Simulation summary

According to SCAN+rVV10, CaCoOS (Cmc21) has a maximum site-projected spin moment of 2.389 Bohr magnetons. In experiments on CaCoOS (P63mc), the ordered moment is 2.72 μB (for Co, 8 K, neutron powder diffraction).